DFT results

## Li2 Mn2 O7 Si2(110) surface (Ama2, No. 40)
r2SCAN+U+rVV10 results
γ_surf: 1.19 J m-2

## niobium boride (Nb3B2) (P4/mbm, No. 127), (211) face
DFT-r2SCAN results
work function φ: 3.88 eV
experiment: Nb3B2 (P4/mbm): work function = 3.37 eV (298 K)

## Al2SiTe (P-3m1)
r2SCAN+rVV10 results
theoretical Kane parameter E_p for the transition across the lowest direct bandgap: 0.00 eV

## PZO (Amm2, No. 38)
DFT-r2SCAN results
theoretical energy gap: 3.12 eV

## calcium lanthanum indium nitride (Ca2La2In2N) (I4/mmm, No. 139)
DFT-HSE06 results
average volume per atom: 30.1 A^3/atom

## orthorhombic lanthanum lutetium oxide
DFT-r2SCAN results
average volume per atom: 14.6 A^3/atom

## Hf3Te2 (I4/mmm)
optB86b-vdW results
ρ_calc: 10.73 g/cc
energy relative to competing phases: -14 meV per atom
electronic density of states at the Fermi level N(E_F): 0.47 per eV per atom

## Bi3 S6 Si1 (Cmc21, No. 36)
r2SCAN+rVV10 results
net magnetic moment μ: 0.00 μB/atom

## cerium cadmium vanadium oxide (CeCdV2O8) (I-4m2, No. 119)
r2SCAN+U results
κ_L along a at 300 K (BTE, r2SCAN+U): 2.76 W m⁻¹ K⁻¹
r2SCAN+U phonon thermal conductivity in the b direction at 300 K from the Boltzmann transport equation: 2.76 W m⁻¹ K⁻¹
lattice thermal conductivity along the c axis at 300 K (BTE, r2SCAN+U): 2.88 W m⁻¹ K⁻¹
maximum directional κ_L at 300 K from the r2SCAN+U phonon Boltzmann transport equation: 2.88 W m⁻¹ K⁻¹
r2SCAN+U BTE phonon MFP at 50% thermal conductivity accumulation at 300 K: 9.9 nm
r2SCAN+U BTE mean phonon thermal conductivity at 300 K neglecting phonon-isotope scattering: 2.81 W m⁻¹ K⁻¹

## zinc tungsten nitride (ZnWN2) (P63/mmc, No. 194)
Boltzmann equation in r2SCAN results
fraction of the phonon thermal conductivity carried by interband tunneling at 300 K (r2SCAN BTE): 1.02 %
max/min LTC anisotropy at 300 K (DFT-r2SCAN + BTE): 3.22
r2SCAN BTE phonon thermal conductivity κ_ph in the direction of poorest heat conduction at 300 K: 6.91 W m⁻¹ K⁻¹
average phonon linewidth-to-frequency ratio at 300 K from the Boltzmann transport equation with r2SCAN: 1.24 %
r2SCAN direction-averaged lattice thermal conductivity κ_L at 300 K: 17.16 W m⁻¹ K⁻¹

## CaNbO3 (Pnma), (121) surface
DFT-PBEsol results
work function φ: 2.91 eV

## thulium magnesium germanide (Tm2MgGe2) (P4/mbm, No. 127), (211) face
DFT-r2SCAN results
work function φ: 3.69 eV

## Sc-Al compound Sc2Al3 (Fdd2, No. 43), (120) face
DFT-r2SCAN results
work function φ: 4.13 eV

## Li5AlO4 (Pmmn)
Boltzmann equation in r2SCAN results
fraction of the phonon thermal conductivity carried by interband tunneling at 300 K (r2SCAN BTE): 8.00 %
max/min LTC anisotropy at 300 K (DFT-r2SCAN + BTE): 1.35
r2SCAN BTE phonon thermal conductivity κ_ph in the direction of poorest heat conduction at 300 K: 7.68 W m⁻¹ K⁻¹
average phonon linewidth-to-frequency ratio at 300 K from the Boltzmann transport equation with r2SCAN: 2.30 %
r2SCAN direction-averaged lattice thermal conductivity κ_L at 300 K: 9.04 W m⁻¹ K⁻¹

## cesium tungstate (Pnma, No. 62)
DD-r2SCANH with spin-orbit coupling results
bandgap difference (lowest direct − fundamental, DD-r2SCANH): 0.02 eV

## V3Te4 (C2/m)
r2SCAN+rVV10 results
average volume per atom: 23.9 A^3/atom
experiment: volume = 22.29 Å³/atom (diffraction)

## Ca1 S1 Te1 Zn1 (R3m, No. 160)
r2SCAN+rVV10 results
net magnetic moment μ: 0.00 μB/atom

## β-sodium gallate
G0W0 with the Bethe-Salpeter equation (from r2SCAN) results
theoretical E_g^opt (G0W0+BSE): 5.26 eV
lowest G₀W₀-BSE excitation energy at Q = 0: 5.26 eV
theoretical exciton binding energy E_b accounted for in the optical band gap: 0.53 eV

## Ge1 Si2 Ti5(001) surface (I4/mcm, No. 140)
DFT-r2SCAN results
work function φ: 4.39 eV

## Ba1 I1 S1 (Immm, No. 71)
G0W0@r2SCAN results
fast impact-ionisation onset E_onset (electrons, G0W0): 9 eV
theoretical G0W0 band gap used for the impact ionization rates: 4.29 eV
onset energy of fast impact ionization for holes (G0W0): 9.9 eV
hot-electron lifetime 15 eV above the conduction band edge (G0W0): 0.83 fs

## Mn-Cu-Ga compound MnCuGa (P63/mmc, No. 194)
DFT-r2SCAN results
net magnetic moment μ: 0.00 μB/atom

## titanium tin oxide (TiSn9O20) (C2/m, No. 12)
perturbation theory (r2SCAN) results
high-frequency dielectric constant ε_∞ used in the AMSET calculation: 4.3

## Hg3 Se1 Te2 (Imm2, No. 44)
r2SCAN+rVV10 results
remark: only rough, in a semimetal
principal plasma energy ratio ħω_p,mid/ħω_p,max: 0.72

## magnesium nickel oxide (Mg6NiO8) (Fm-3m, No. 225)
r2SCAN+U results
shear modulus: 116 GPa
E: 279 GPa

## Fe8Al3 (R-3m)
phonons alone in PBEsol, with the spins held in order, at 300 K results
phonon-limited electrical resistivity at 300 K: 31.31 μΩ cm
electron MFP for e-ph scattering ℓ_e-ph(300 K): 7.6 nm

## calcium osmium silicide (CaOsSi2) (P21/m, No. 11)
DFT-r2SCAN results
shear modulus: 57 GPa
E: 148 GPa

## Bi3SbTe6 (R-3m)
r2SCAN+rVV10 results
shear modulus: 19 GPa
E: 47 GPa

## magnesium cyanamide (R-3m, No. 166)
DFT-HSE06 results
κ_L along a at 300 K (HSE06, BTE): 19.80 W m⁻¹ K⁻¹
HSE06-BTE κ_l ∥ b at 300 K: 19.80 W m⁻¹ K⁻¹
component of the lattice thermal conductivity tensor along c at 300 K (DFT-HSE06, BTE): 25.84 W m⁻¹ K⁻¹
Λ_50 at 300 K (phonon BTE, HSE06): 19.3 nm
direction-averaged LTC in the isotopically pure limit at 300 K (phonon BTE at the HSE06 level): 22.52 W m⁻¹ K⁻¹
four-phonon scattering rate normalized to the total rate for heat-carrying phonons at 300 K (BTE at the HSE06 level): 27.8 %

## ThFe2Ge2 (I4/mmm), (001) surface
DFT-r2SCAN results
work function φ: 2.83 eV

## scandium nickel nitride (Sc6Ni2N) (P21/c, No. 14), (11-1) face, spin-paired calculation
DFT-r2SCAN results
γ_surf: 1.51 J m-2

## Y-Ir compound Y6Ir5 (C2/m, No. 12), (100) face
r2SCAN+rVV10 results
work function φ: 2.90 eV

## Cs1 O12 Se2 V3 (P63, No. 173)
r2SCAN+U results
theoretical energy gap: 2.83 eV